{"formula": "LiLa2RuO6", "sg": "C2/m", "case": "-3.6% biaxial strain in the (001) plane, other dimensions held", "xc": "PBEsol+DMFT", "largest long-lived d-shell local moment in the paramagnetic state [Bohr magnetons]": 2.245, "largest unscreened (instantaneous) d-shell local moment [Bohr magnetons]": 2.578}
{"formula": "WRh2Al", "sg": "P4/mmm", "xc": "HSE06", "N(E) within ~0.2 eV of EF [states/eV per atom]": 0.202, "average Fermi velocity [10⁵ m/s]": 8.790, "polycrystalline shear modulus in the Voigt-Reuss-Hill approximation [GPa]": 162.0, "Hill-averaged Young's modulus [GPa]": 405.9, "single-crystal elastic constant C11 [GPa]": 549.2, "single-crystal elastic constant C12 [GPa]": 110.5}
{"formula": "LaMnGe", "sg": "P4/nmm", "case": "+2% uniaxial strain along [001]", "xc": "PET-OMat-S (machine-learned potential)", "volume per atom [Å³ per atom]": 22}
{"formula": "Ga₂Fe₂Se₅", "sg": "#164", "case": "lattice parameters set to Fe₂Ga₂S₅ values", "xc": "BEEF-vdW", "magnetic moment [Bohr magnetons per atom]": 0.7}
{"formula": "Ga₇PAs₄Sb₂", "sg": "#160", "case": "lattice parameters set to In₇PAs₄Sb₂ values", "xc": "PET-MAD-S 1.6 (machine-learned potential)", "polycrystalline shear modulus in the Voigt-Reuss-Hill approximation [GPa]": 28.32, "Hill-averaged Young's modulus [GPa]": 60.79, "single-crystal elastic constant C11 [GPa]": 62.50, "single-crystal elastic constant C12 [GPa]": 6.29, "single-crystal elastic constant C13 [GPa]": 2.69, "single-crystal elastic constant C33 [GPa]": 65.29}
{"formula": "Ir₂FeMo", "sg": "#47", "xc": "AM05", "remark": "not the ground state", "E_form [eV/atom]": -0.2}
{"formula": "ZnIr₃Re₂", "sg": "#123", "xc": "HLE17", "reflectivity at 589 nm [%]": 67.97, "index of refraction at 589 nm": 4.041, "absorption index k at 589 nm": 5.005, "index of refraction at 193 nm": 1.106, "absorption index k at 193 nm": 2.383}
{"formula": "RhThAs", "sg": "#216", "case": "lattice parameters set to ThRhSb values", "xc": "r2SCAN", "polycrystalline shear modulus in the Voigt-Reuss-Hill approximation [GPa]": 23.12, "Hill-averaged Young's modulus [GPa]": 63.33, "single-crystal elastic constant C11 [GPa]": 128.4, "single-crystal elastic constant C12 [GPa]": 57.51, "single-crystal elastic constant C44 [GPa]": 17.24}
{"formula": "full-Heusler Co₂MnGe", "xc": "PET-OMat-S (machine-learned potential)", "volume per atom [Å³ per atom]": 12}
{"formula": "Al₅Co₆Nb", "sg": "#65", "xc": "HISS", "N(E) within ~0.4 eV of EF [states/eV per atom]": 0.380, "DOS spin polarization near EF [%]": -39.03, "largest local spin magnetic moment μ_spin [Bohr magnetons]": 1.584}
{"formula": "Cr₃Ti₂Sc", "sg": "#123", "xc": "PBEsol+DMFT", "remark": "not the ground state", "largest long-lived d-shell local moment in the paramagnetic state [Bohr magnetons]": 2.287, "largest unscreened (instantaneous) d-shell local moment [Bohr magnetons]": 2.890}
{"formula": "SnBe₂SiPAs₃", "sg": "#1", "xc": "r2SCAN", "electron effective mass [m0]": 0.30}
{"formula": "Fe4IrMnSi2", "sg": "P-4m2", "xc": "LDA", "calculated band gap Eg [eV]": 0.0}
{"formula": "cobalt(III) selenide", "sg": "#11", "case": "uniaxial strain ∥ [001]: +0.5%", "xc": "r2SCAN", "maximum first-shell Co–neighbour separation r_max [angstrom]": 2.797}
{"formula": "OsKOBr₄", "sg": "#12", "case": "uniaxial strain ∥ [001]: -2.4%", "xc": "r²SCAN+D3(BJ)", "maximum first-shell Br–neighbour separation r_max [angstrom]": 2.522, "mean strain normal to the load axis [%]": 0.555}
{"formula": "Rh₃Cr", "sg": "#221", "case": "parallel magnetic moments", "xc": "r2SCAN", "magnetic moment [Bohr magnetons per atom]": 0.4}
{"formula": "InYS₃", "sg": "#36", "xc": "PET-OMAD-S+D3(BJ) (machine-learned potential)", "polycrystalline shear modulus in the Voigt-Reuss-Hill approximation [GPa]": 13.23, "Hill-averaged Young's modulus [GPa]": 35.80, "ν (Hill average)": 0.353}
{"formula": "CuZn₇O₈", "sg": "#123", "case": "ε_biax = +1% in the (110) plane", "xc": "r2SCAN", "length of lattice vector a [angstrom]": 4.276, "cell length c [angstrom]": 8.550, "crystallographic density Dx [g/cm^3]": 6.898, "nearest-neighbor distance averaged over all atoms [angstrom]": 2.127, "minimum distance from Cu to its nearest neighbors [angstrom]": 2.115, "maximum first-shell Cu–neighbour separation r_max [angstrom]": 2.138}
{"formula": "CH₇N₇O₄", "sg": "#7", "case": "ε_biax = -2% in the (001) plane", "observed": "CH7N7O4 (Pc): a = 3.599 Å (single crystal, 293 K, single-crystal X-ray diffraction, on the paper's own axes)", "xc": "r²SCAN+D3(BJ)", "length of lattice vector a [angstrom]": 3.320, "b lattice parameter [angstrom]": 7.135, "cell length c [angstrom]": 14.13, "crystallographic density Dx [g/cm^3]": 1.803, "nearest-neighbor distance averaged over all atoms [angstrom]": 1.116, "minimum distance from O to its nearest neighbors [angstrom]": 1.223}
{"formula": "TaCo4Al5", "sg": "P4/mmm", "xc": "r2SCAN", "length of lattice vector a [angstrom]": 2.828, "cell length c [angstrom]": 15.37, "crystallographic density Dx [g/cm^3]": 7.454, "nearest-neighbor distance averaged over all atoms [angstrom]": 2.484}
{"formula": "TaV₁₅", "sg": "#65", "xc": "PET-OMat-S (machine-learned potential)", "E_form [eV/atom]": 0.0}
{"formula": "AlLi₂BSe₄", "sg": "#82", "xc": "r2SCAN", "volume per atom [Å³ per atom]": 21}
{"formula": "La₃AsOS₂", "sg": "#12", "xc": "MACE-MPA-0+D3(BJ) (machine-learned potential)", "compression modulus [GPa]": 67}
{"formula": "stannite SnCdCu₂Te₄", "case": "(110) biaxial strain, ε∥ = +2.4%, ε⊥ = 0", "xc": "PBEsol", "strain energy per atom [meV per atom]": 11.28, "average in-plane stress (σxx + σyy)/2 (tensile > 0) [GPa]": 2.538}
{"formula": "CaSrSb", "sg": "#139", "xc": "PET-MAD-S 1.6 (machine-learned potential)", "compression modulus [GPa]": 36}
{"formula": "CuNaRbP", "sg": "#11", "xc": "PBE0", "calculated band gap Eg [eV]": 2.3}
{"formula": "HfZr₂S₂Se₄", "sg": "#156", "case": "ε_biax = +0.75% in the (0001) plane", "xc": "PBEsol0", "calculated lowest direct bandgap [eV]": 2.399, "median optical transition energy E_med [eV]": 5.556}
{"formula": "MoW₂Se₆", "sg": "#187", "case": "ε_biax = +0.75% in the (0001) plane", "xc": "GW (G₀W₀@HSE06)", "calculated band gap Eg [eV]": 1.6}
{"formula": "SiSn", "sg": "#186", "xc": "HSE06", "calculated band gap Eg [eV]": 0.7}
{"formula": "PbNiMgLi", "sg": "#216", "xc": "r2SCAN", "lowest zone-center optical phonon frequency (negative if imaginary) [cm^-1]": 122.2}
{"formula": "AgBC4N4", "sg": "P-43m", "case": "+0.8% uniaxial strain along [001]", "xc": "HSE06+BSE", "binding energy E_bind of the lowest momentum-direct exciton [eV]": 1.943, "photon energy of the first optically allowed exciton resonance [eV]": 4.314, "refractive index at 589 nm including excitonic effects": 1.711}
{"formula": "AlCsS₂", "sg": "#15", "xc": "HSE06", "minimum distance from Cs to its nearest neighbors [angstrom]": 3.715, "maximum first-shell Cs–neighbour separation r_max [angstrom]": 3.800}